First-principles data

Experiment gives unstrained KO3Cl (P21/m) a highest zone-centre phonon of 982 cm⁻¹ (Raman).
Q: What does DFT (PBEsol) give for monoclinic KO3Cl [P21/m] (+0.75% shear strain between [100] and [010]) (remark: without LO-TO splitting)?
A: The highest zone-center phonon frequency is 936 cm-1.

Task: estimate the DFT (PBEsol) result for InGaAl2O6 [Cm] (+1.5% biaxial strain in the (010) plane, other dimensions held).
Answer: mean distance to the nearest neighbour 1.865 Å, shortest distance from Al to its first shell of neighbours 1.777 Å and longest distance from Al to its first shell of neighbours 2.061 Å

Q: What does DFT (PBE) give for tetragonal Cu₂HfSrSb₄ [No. 99] (at 2 GPa)?
A: The volume is 23 Å³/atom.

Task: estimate the r2SCAN meta-GGA result for B4NP3 [R3m] (remark: without LO-TO splitting).
Answer: highest zone-center phonon frequency 981 cm-1

Q: What does PET-OMat-S (machine-learned potential) give for tetragonal TaFeCa₂O₆ [No. 123]?
A: The elastic constant C11 is 345.6 GPa, the elastic constant C12 is 77.82 GPa, the elastic constant C13 is 80.30 GPa, the elastic constant C33 is 266.7 GPa and the elastic constant C44 is -743.6 GPa.

Q: What does DFT (PBE) give for tetragonal CoF₂ [No. 136] (-3.6% biaxial strain parallel to (001), zero out-of-plane strain)?
A: The calculated band gap is 0.5 eV.

Q: What does PW91 give for orthorhombic NiK₂As₂ [No. 63] (remark: doubtful: the gap is so narrow that the bands may be crossed or inverted)?
A: The calculated band gap is 0.1 eV.

Q: What does PET-MAD-S 1.6 (machine-learned potential) give for monoclinic SnSi₄CGe₄ [No. 8] ((001) plane strained biaxially by -0.8%)?
A: The energy relative to the unstrained cell is 1.433 meV/atom and the mean in-plane stress, positive in tension is -1.428 GPa.

Q: What does MACE-MPA-0+D3(BJ) (machine-learned potential) give for tetragonal CdO [No. 136]?
A: The shear modulus (Hill average) is 14.48 GPa, the Young's modulus (Hill average) is 41.08 GPa, the energy relative to the zinc blende structure is 16.23 meV/atom and the Poisson's ratio (Hill average) is 0.419.

Experiment gives S (Fddd) a volume of 25.78 Å³/atom (diffraction).
Q: What does PBEsol+D3 give for trigonal S [No. 154]?
A: The volume is 22 Å³/atom.

Q: What does r2SCAN meta-GGA give for orthorhombic NbLuO₄ [No. 65] (remark: doubtful)?
A: The hole mass (harmonic mean over directions) is 2.573 m_e.

Q: What does r2SCAN meta-GGA give for cubic Rh₂CdO₄ [No. 227]?
A: The birefringence (extraordinary less ordinary index) is 0.000.

Experiment gives BaTiO3 (Pm-3m) a volume of 13.61 Å³/atom (diffraction).
Q: What does PET-MAD-S 1.6 (machine-learned potential) give for cubic BaTiO3 [Pm-3m]?
A: The volume is 13 Å³/atom.

Q: What does r2SCAN meta-GGA give for TaNb3Co8 [P3m1] (no spin)?
A: The density of states within about 0.4 eV of the Fermi level is 1.374 states/eV per atom.

Q: What does WC give for trigonal ordered Ga₀.₇₅Al₀.₂₅P [No. 156] (-1% [0001] uniaxial strain)?
A: The hole mass (harmonic mean over directions) is 0.294 m_e.

Q: What does r2SCAN meta-GGA give for rhombohedral MnCo₃Mg₃O₈ [No. 166]?
A: The net magnetic moment is 0.4 μB/atom.

When Rh3LaB (Pm-3m) at ambient pressure is measured, the volume is 15.42 Å³/atom (diffraction).
Task: estimate the DFT (PBE) result for perovskite-type Rh₃LaB (at 4 GPa).
Answer: volume 15 Å³/atom

Task: estimate the GW (G₀W₀@PBE) result for monoclinic AlGaCu₂O₄ [No. 10].
Answer: calculated smallest direct gap 2.456 eV

Task: estimate the PBE+D3(BJ) result for orthorhombic CuS [No. 59].
Answer: density of states within about 0.2 eV of the Fermi level 0.561 states/eV per atom and mean Fermi velocity 4.363 10⁵ m/s

Task: estimate the AM05 result for orthorhombic ZrAg₂BaTe₄ [No. 35] (-0.5% [010] uniaxial strain).
Answer: hole mass (harmonic mean over directions) 0.564 m_e

Q: What does GFN1-xTB (tight binding) give for TaNb3Se8 [P2/m] (+0.75% uniaxial strain along [100])?
A: The volume is 19 Å³/atom.

Q: What does PET-OMAD-S (machine-learned potential) give for trigonal Al₃AgNi [No. 156] ((0001) plane strained biaxially by +2.4%)?
A: The energy relative to the unstrained cell is 12.23 meV/atom and the mean in-plane stress, positive in tension is 5.117 GPa.

Experiment gives InAs (F-43m) a Poisson's ratio of 0.28 (polycrystal), a Knoop hardness of 380 kgf/mm² (25 g load, orientation-dependent), a longitudinal speed of sound of 4.28 km/s and a transverse speed of sound of 2.35 km/s. Experiment gives InAs (sphalerite, F-43m) a Debye temperature of 249 K.
Task: estimate the DFT (PBEsol) result for wurtzite InAs (remark: doubtful).
Answer: elastic constant C44 20.51 GPa, Poisson's ratio (Hill average) 0.305, Vickers hardness (empirical estimate) 3.764 GPa, longitudinal speed of sound in a polycrystal 3.989 km/s, transverse speed of sound in a polycrystal 2.113 km/s and elastic Debye temperature 231.0 K

Q: What does r2SCAN+D4 give for PHF2 [P212121]?
A: The calculated band gap is 3.4 eV.

Q: What does vdW-DF-C09 give for orthorhombic VWC₂ [No. 25]?
A: The volume is 10 Å³/atom.

Q: What does DFT-LDA give for orthorhombic ZnNaHCl₂ [No. 47] (at 20 GPa)?
A: The hole mass (harmonic mean over directions) is 0.904 m_e.

Task: estimate the MEAM (force field) result for tetragonal Ni₆CoFe₇ [No. 123] (-1.2% [001] uniaxial strain).
Answer: energy relative to the unstrained cell 1.119 meV/atom and uniaxial stress, positive in tension -2.530 GPa

Q: What does PW91 give for RuRhAl2 [P4/mmm] (+2% uniaxial strain along [110])?
A: The density of states within about 0.2 eV of the Fermi level is 0.449 states/eV per atom and the mean Fermi velocity is 4.992 10⁵ m/s.

When unstrained SnCu2S3 (Cc) is measured, the volume is 20.11 Å³/atom (diffraction).
Q: What does PBE+D3 give for monoclinic SnCu₂S₃ [No. 9] ((100) plane strained biaxially by +0.8%)?
A: The volume is 20 Å³/atom.

Task: estimate the GFN1-xTB (tight binding) result for tetragonal ordered Ga₀.₆Al₀.₄As [No. 119].
Answer: volume 23 Å³/atom

Q: What does BLYP give for hexagonal LuSe [No. 194] (remark: doubtful: it includes the strain energy of another functional's geometry)?
A: The formation energy is -1.4 eV/atom.

Q: What does rSCAN give for monoclinic CrAgO₂ [No. 12] (constrained to the NaCrO₂ lattice) (remark: doubtful)?
A: The mean electron effective mass is 0.43 m_e.